According to GGA-PBEsol, Cs6OS2 (P-3m1) has a mean atomic volume of 35 Å³/atom.
According to BLYP, the Ca-Mg-La compound CaMgLa2 (Fm-3m, cubic) has a C44 of 27.28 GPa and a Voigt-Reuss-Hill Poisson ratio ν_VRH of 0.278.
According to HSE, Ag2HgBr2I2 (P1, triclinic) has an a of 6.222 Å, a unit cell dimension b of 6.380 Å, a cell parameter along the c axis of 7.741 Å, a density of 5.366 g/cc and a mean distance to the closest neighbouring atom of 2.731 Å.
According to r²SCAN, MgHgO2 (Pmmn) has a formation energy from the elements of -1.6 eV atom⁻¹.
According to r²SCAN, the Ru-Zn compound Ru3Zn (P-6m2, hexagonal) ((10-10) in-plane biaxial strain of +1%) has a mean atomic volume of 14 Å³/atom.
At the HSE level, ZnAl4As4S (R3m, rhombohedral) shows a calculated band gap of 2.2 eV.
At the GGA-PBEsol level, Zr3Ti2NbN6 (zirconium titanium niobium nitride) (P3m1, trigonal) shows a lowest Γ-point phonon frequency excluding acoustic modes (imaginary reported as negative) of 103.9 cm^-1.
At the r2SCAN-L level, LiLu2RuO6 (lithium lutetium ruthenium oxide) (P21/c, monoclinic) ([010] axis strained uniaxially by -2.4%) shows a maximum atom-resolved spin moment of 1.966 Bohr magnetons.
According to DFT-LDA, SrCO3 (R3m, rhombohedral) ([1-100] axis strained uniaxially by -1%) has a one-third of the trace of the high-frequency dielectric tensor of 2.898 and an orientationally averaged refractive index in the long-wavelength limit of 1.702. Experiment gives unstrained SrCO3 (Pnma) a refractive index of 1.61 (at 589 nm).
At the optB88-vdW level, the Mg-Y compound Mg2Y (I4/mmm, tetragonal) shows a formation energy from the elements of -0.1 eV atom⁻¹. As measured, Mg2Y (P63/mmc) has a formation enthalpy of -36.01 kJ/mol (calorimetry).
At the r²SCAN level, Sc3CuZn3Si2 (scandium copper zinc silicide) (P-62m, hexagonal) shows a density of states within about 0.2 eV of the Fermi energy of 0.254 states/eV per atom.
At the HSEsol+SOC level, Ti3ZrC2As2 (P3m1, trigonal) shows a calculated band gap of 0.0 eV.
According to LDA (VWN), TiNbSnC (titanium niobium tin carbide) (P-3m1, trigonal) has a density of states within about 0.2 eV of the Fermi energy of 0.495 states/eV per atom.
According to TASK, AlB3N4 (Pm, monoclinic) has a calculated band gap of 4.1 eV.
At the r²SCAN level, the Ti-Au-In compound TiAuIn2 (P4/mmm, tetragonal) shows a mean atomic volume of 19 Å³/atom.
At the MEAM (force field) level, the Fe-Co-Mn compound Fe3CoMn2 (P4/mmm, tetragonal) (under 10 GPa pressure) (remark: without LO-TO splitting) shows a highest phonon wavenumber at q = 0 (without LO–TO splitting) of 293 cm^-1.